DFT results

With PBEsol+U, we obtain for La2GdAl3Te6 [P1] a maximum spin magnetic moment on a single atom of 6.914 Bohr magnetons.
With TASK, we obtain for wolframite-type MoNiO4 [#13] (remark: not the ground state) a maximum spin magnetic moment on a single atom of 1.692 Bohr magnetons. In the lab, MoNiO4 (C2/m) shows an ordered moment of 1.62 μB (for Ni, 1.5 K, neutron powder diffraction).
With hybrid DFT (HSE06), we obtain for Co2SrO3 [#65] (remark: doubtful: the cell isn't fully relaxed) a maximum spin magnetic moment on a single atom of 2.605 Bohr magnetons.
Calculations on ZnMnHg2S2Se2 [#1] with OFR2 yield a maximum spin magnetic moment on a single atom of 4.258 Bohr magnetons.